| Crystal | Space group | Case | Method | Remark | Result | observed |
|---|---|---|---|---|---|---|
| VW₂CN₂ | C2, monoclinic | - | PET-OMAD-S (machine-learned potential) | - | lowest zone-centre optic mode frequency (negative when imaginary) 219.3 cm^-1 | - |
| LaInSeS | Pm | - | r²SCAN+D3(BJ) | - | theoretical E_gap 0.44 eV | - |
| cadmium zirconate (CdZrO₃) | Pnma, orthorhombic | - | DFT-PBEsol | - | electron effective mass 0.35 m_e | - |
| SrSnSe₂ | Cm, monoclinic | - | DFT (r2SCAN) | - | formation enthalpy -1.40 eV/atom | - |
| Bi₂OS₂ | P4/nmm, tetragonal | +3% biaxial strain in the (110) plane | MACE-MPA-0+D3(BJ) (machine-learned potential) | without LO-TO splitting | highest phonon wavenumber at q = 0 (without LO–TO splitting) 497 cm^-1 | - |
| LaScPS | R3m, rhombohedral | on the lattice of LaYPS | rMS-RPBEl | - | electronic density of states near the Fermi level (within about 0.2 eV) 0.411 states/eV per atom; ⟨v_F⟩ 5.500 10⁵ m/s | - |
| PdNi₂ | Fmmm, orthorhombic | - | DFT-PBEsol | - | cell volume per atom 11.9 A^3/atom | - |
| Ag₂NiO₂ | R-3m, rhombohedral | - | DFT-PBEsol | - | length of lattice vector a 2.861 angstrom; c-axis length 24.80 angstrom; volumetric mass density 8.685 g/cm^3; mean distance to the closest neighbouring atom 2.195 angstrom | a = 2.915, c = 24.092 Å (diffraction) |